| Formula | Space group | System | expt. | Method | Remark | Result |
|---|---|---|---|---|---|---|
| orthorhombic NbWTi2O8 | Imm2, No. 44 | +2% uniaxial strain parallel to [010] | - | PBE | - | longest Ti–neighbour distance in the first coordination sphere 2.076 Å; mean transverse strain ε_trans -0.362 % |
| In4TeSe2S | Cm | - | - | PBE | - | E_f -0.39 eV atom⁻¹ |
| rhombohedral SbAs | R3m, No. 160 | +4.5% shear deformation between [11-20] and [0001] | - | LDA | - | frequency of the lowest Γ-point optical mode (negative values denote imaginary frequencies) 111.9 cm-1 |
| trigonal ordered GaTe0.75Se0.25 | P3m1, No. 156 | - | - | PET-OMAD-S+D3(BJ) (machine-learned potential) | - | second-order elastic constant C44 14.34 GPa; Poisson's ratio νH in the Hill approximation 0.255 |
| westerveldite (FeAs) | - | - | - | PBE | doubtful: the average over energy may be far from the value at the Fermi level itself, and can even change the other way | density of states within about 0.4 eV of the Fermi energy 0.584 states/eV per atom |
| trigonal WS2 | P-3m1, No. 164 | - | WS2 (P63/mmc): bulk modulus = 61 GPa | PBE+D3(BJ) | - | bulk elastic modulus 58 GPa |
| rock-salt SrSe | - | - | - | PBEsol | - | mh* (harmonic average over directions) 0.401 m0 |
| NaMnH3 | Pm-3m | -0.75% biaxial strain in the (111) plane | - | MS2 | not the ground state; doubtful: it includes the strain energy of another functional's geometry | strain energy per atom 1.459 meV per atom |
| tetragonal MnFeCo3Ni3 | P4mm, No. 99 | using the MnFePd3Ni3 cell parameters | - | WC | - | net spin moment 1.70 μ_B/atom |
| WRuIr2O8 | Cmmm | +0.5% biaxial strain in the (010) plane | - | PBE | - | lattice parameter a 6.536 Å; unit-cell parameter b 6.625 Å; c lattice constant 6.219 Å; ρ 9.833 g cm⁻³; average distance from each atom to its closest neighbor 1.970 Å; shortest Ir–neighbor distance in the first coordination shell 2.015 Å |
| alpha-AuO2F6 | - | under 3 GPa pressure | AuO2F6 (P-1) at ambient pressure: volume = 13.06 Å³/atom (diffraction) | rev-vdW-DF2 | - | average volume per atom 11.8 Å³/atom |
| rhombohedral Pt3SSe5 | R3, No. 146 | +1.5% (0001) biaxial strain | - | PBE+D3(BJ) | - | lattice parameter a 6.571 Å; c lattice constant 14.14 Å; ρ 9.535 g cm⁻³; average distance from each atom to its closest neighbor 2.490 Å; shortest Pt–neighbor distance in the first coordination shell 2.437 Å; longest Pt–neighbour distance in the first coordination sphere 2.540 Å |
| monoclinic Ni3Ag3Sn2 | Pm, No. 6 | - | - | PET-OMat-S (machine-learned potential) | - | E_f 0.02 eV atom⁻¹ |
| WMoSe4 | - | sheet | - | PBEsol | - | IP 5.24 eV |
| rock-salt BaO | Fm-3m | - | smallest direct gap = 3.98 eV (NaCl type, single crystal, 2 K, direct gap at X point) | HSEsol | - | calculated minimum direct band gap 3.230 eV |
| NbTi2VSi4 | Pmm2 | - | - | PBEsol | doubtful: the k-mesh, or the interpolation on it, may be too coarse | density of states within about 0.2 eV of the Fermi energy 0.606 states/eV per atom |